First-principles data

crystal & symmetry & case & theory & result & experiment \\
\hline
monoclinic IrSb$_{2}$ & P2$_{1}$/c, #14 & - & r²SCAN+rVV10 & calculated least direct gap 0.85 eV & - \\
Be2Si2C3 & I-4m2 & - & HSE & calculated least direct gap 1.04 eV & - \\
orthorhombic BaFeNdO$_{4}$ & Pnma, #62 & - & r²SCAN+U & energy of formation -2.87 eV/atom & - \\
tetragonal PrRhSi & P4/nmm, #129 & (001) surface plane & r²SCAN & surface energy 0.50 J/m2 & - \\
RhSn4 & I41/acd & neutral Sn vacancy, Sn-rich & r²SCAN & defect formation energy 1.33 eV & - \\
orthorhombic O$_{6}$Sc$_{2}$W & Pbcn, #60 & - & HSE & calculated band gap 4.40 eV & - \\
hexagonal AgF & P6$_{3}$/mmc, #194 & - & r²SCAN & volume 17.8 Å³/atom & AgF (Fm-3m): volume 14.89 Å³/atom (diffraction) \\
orthorhombic AlF$_{6}$HSr$_{2}$ & Pnma, #62 & - & HSE & calculated least direct gap 6.10 eV & - \\